{"compound": "AgCrO2", "space_group": "R3m", "method": "GGA-PBEsol", "remark": "not the ground state", "V/N [Å^3/atom]": 11.4, "expt.": "AgCrO2 (R-3m): volume 11.90 Å³/atom (diffraction)"}
{"compound": "CrMgO₃", "space_group": "Pm3̄m", "method": "CHGNet 0.3.0 (machine-learned potential)", "remark": "without LO-TO splitting", "highest optical phonon frequency at Γ [cm^-1]": 539}
{"compound": "hafnium diboride (HfB₂)", "space_group": "P6/mmm", "system": "on the lattice of AlB2", "method": "r²SCAN", "remark": "without LO-TO splitting", "highest optical phonon frequency at Γ [cm^-1]": 991}
{"compound": "Cs₄InP₄V", "space_group": "I222", "method": "MACE-MPA-0 (machine-learned potential)", "formation energy from the elements [eV atom⁻¹]": -0.39}
{"compound": "Al₃La₂O₉Sc", "space_group": "P3̄m1", "method": "r²SCAN", "directionally averaged hole effective mass (harmonic mean) [m0]": 0.808}
{"compound": "NiCuAl2", "space_group": "Imm2", "system": "+0.5% uniaxial strain along [001]", "method": "GGA-PBEsol", "remark": "doubtful", "mean ε_trans [%]": -0.135}
{"compound": "GeMnO₄", "space_group": "Cmmm", "system": "+3% shear strain between [001] and [010]", "method": "GGA-PBE", "maximum atom-resolved spin moment [Bohr magnetons]": 2.612, "E_strained − E_unstrained [meV/atom]": 4.200, "τ [GPa]": 4.641}
{"compound": "LaNiO₆Sb₂", "space_group": "R3", "system": "at 7.5 GPa", "method": "GGA-PBEsol", "net magnetization [μB per atom]": 0.20}
{"compound": "Hf3SSe5", "space_group": "P3m1", "system": "at 2 GPa", "method": "PET-OMAD-S+D3(BJ) (machine-learned potential)", "lowest zone-center optical phonon frequency (negative if imaginary) [cm^-1]": 31.91}
{"compound": "H₄Mg₃O₅", "space_group": "P3̄m1", "system": "+1% uniaxial strain along [1-100]", "method": "rev-vdW-DF2", "directionally averaged hole effective mass (harmonic mean) [m0]": 1.399, "E_strained − E_unstrained [meV/atom]": 0.320, "σ_uniaxial (tensile > 0) [GPa]": 1.639}
{"compound": "CuAlSi2O6", "space_group": "C2/c", "method": "GGA-PBEsol", "V/N [Å^3/atom]": 13.8}
{"compound": "ordered Ga₀.₅Al₀.₅Sb", "space_group": "P4̄m2", "system": "-3% biaxial strain in the (001) plane", "method": "GGA-PBE", "lowest zone-center optical phonon frequency (negative if imaginary) [cm^-1]": 55.48}